[r2SCAN] InRhLa in P-62m, spin-restricted: volume = 23 Å³ per atom
[r2SCAN+rVV10] Pb5ZrTi4O15 in Cmm2: volume = 13 Å³ per atom
[r2SCAN] lithium scandium tetrafluoride in I41/a: volume = 10 Å³ per atom
[HSE06] CrTi2O5 in C2/c: volume = 10 Å³ per atom; vs expt.: volume 10.37 Å³/atom (diffraction)
[r2SCAN] Ta2BC in Cmcm: volume = 11 Å³ per atom
[r2SCAN] In12AuLa4 in Im-3m: volume = 26 Å³ per atom
[r2SCAN+rVV10] gadolinium oxychloride in P4/nmm: volume = 17 Å³ per atom
[r2SCAN+U] Cu2YO4 in C2/c: volume = 11 Å³ per atom
[r2SCAN] Sr2YTaO6 in P21/c: volume = 14 Å³ per atom; vs expt.: volume 14.04 Å³/atom (293 K, diffraction)
[r2SCAN] SnZr3O8 in P1: volume = 12 Å³ per atom
[r2SCAN] Au8Nb in I4/mmm: volume = 18 Å³ per atom
[r2SCAN] B2 AuMg: volume = 18 Å³ per atom; vs expt.: volume 17.31 Å³/atom (diffraction)
[r2SCAN] AlCuOSe in P4/nmm: volume = 14 Å³ per atom
[r2SCAN] AlZr4C3 in P63/mmc: volume = 15 Å³ per atom
[r2SCAN] Cu9Mn3Nd2As7 in P-6: volume = 16 Å³ per atom; vs expt.: volume 16.05 Å³/atom (173 K, diffraction)
[r2SCAN] Ba5Pb3 in I4/mcm: volume = 45 Å³ per atom
[r2SCAN+rVV10] MgSb2Se4 in Cmc21: volume = 27 Å³ per atom
[r2SCAN] Ta3Ca2Na2O10 in I4/mmm: volume = 13 Å³ per atom; vs expt.: volume 12.73 Å³/atom (diffraction)
[r2SCAN] TmFe4B in P6/mmm: volume = 13 Å³ per atom
[vdW-DF3-opt2] HfSe5 in Cmcm: volume = 26 Å³ per atom
[r2SCAN] RuLuGe in Pnma: volume = 18 Å³ per atom; vs expt.: volume 17.81 Å³/atom (diffraction)
[OFR2] ordered Fe3Ge0.5Si0.5 in P4/mmm: volume = 11 Å³ per atom
[r2SCAN] In2Ba3O5Cl2 in I4/mmm: volume = 19 Å³ per atom; vs expt.: volume 18.64 Å³/atom (diffraction)
[r2SCAN] ordered CoGa0.5Al0.5 in Fm-3m: volume = 12 Å³ per atom
[r2SCAN] LiMgPdSn-type GaCoFeMn: volume = 12 Å³ per atom
[r2SCAN] Cs3Ca2I2Br5 in I4/mmm: volume = 42 Å³ per atom
[r2SCAN] Nb3Si2 in P4/mbm: volume = 16 Å³ per atom
[r2SCAN+rVV10] AlCa3Na3As4 in P63mc: volume = 25 Å³ per atom; vs expt.: volume 25.07 Å³/atom (diffraction)
[r2SCAN+rVV10] CaAs2P in P-1: volume = 22 Å³ per atom
[r2SCAN] thallium gallium diselenide in I4/mcm: volume = 27 Å³ per atom; vs expt.: volume 26.01 Å³/atom (diffraction)
[r2SCAN] Co4Nb3B7 in Cmcm: volume = 9 Å³ per atom; vs expt.: volume 9.40 Å³/atom (diffraction)
[r2SCAN] YMnNi4 in F-43m: volume = 14 Å³ per atom